First-principles data

With PBEsol, we obtain for arsenopyrite-type CoSb2 a crystal density of 8.562 g/cm³, an average distance from each atom to its closest neighbor of 2.501 Å, a lattice constant a of 6.438 Å, a cell parameter along the b axis of 6.323 Å, a cell length c of 6.479 Å and a lattice angle β of the conventional cell of 117.2 degrees. Experimentally, it has a density of 8.34 g/cm³ (300 K) and a = 6.508, b = 6.388, c = 6.543 Å (powder, on the paper's own axes). With PBE, we obtain for orthorhombic AgCuAl2 [Pmm2] (remark: doubtful: it includes the strain energy of another functional's geometry) a formation energy of -0.06 eV/atom. With PBEsol, we obtain for orthorhombic KAlSTe [Pmm2] (at p = 4.5 GPa) a V/N of 28.2 Å^3/atom. With PBEsol, we obtain for monoclinic HfSiO4 [C2] (at p = 4 GPa) a crystal density of 5.460 g/cm³, an average distance from each atom to its closest neighbor of 1.695 Å and a ⟨d⟩ from the Hf site to its 4 NNs of 1.992 Å. When HfSiO4 (phase not stated) at ambient pressure is measured, the density is 6.97 g/cm³. With r2SCAN, we obtain for tetragonal ordered HgSe0.5S0.5 [P-4m2] (remark: doubtful) a formation energy of -0.21 eV/atom. With HSE06@PBE, we obtain for monoclinic ordered Ga0.25Al0.75Sb0.5As0.5 [Pm] (under uniaxial strain of +2% in the [010] direction, other dimensions fixed) a calculated band gap of 0.92 eV. Calculations on orthorhombic CaSnZr2O6 [Pmm2] with HSE06@PBE yield a calculated E_g (direct) of 4.194 eV. With LDA, we obtain for Na2NiO2 [Immm] (+3% uniaxial strain along [100], other dimensions held) a min. optical phonon freq. at Γ (imag. as negative) of 143.8 1/cm. Calculations on β-NiZn [Pm-3m] with LDA (VWN) yield an electronic DOS in a window of about ±0.2 eV centered on the Fermi energy of 0.575 states/eV per atom and a mean carrier speed at the Fermi energy of 4.894 10⁵ m/s. Calculations on HfZrO4 [I-4m2] (+3% shear strain between [110] and [001]) with PET-OMat-S (machine-learned potential) yield an energy relative to the unstrained structure of 1.148 meV/atom and a shearing stress of 0.789 GPa. Calculations on hexagonal BaBe3O4 [P-62c] with r2SCAN yield a V/N of 10.8 Å^3/atom. Calculations on Mg3SSeTe [P3m1] with PET-OMat-S (machine-learned potential) yield a B_0 of 42 GPa.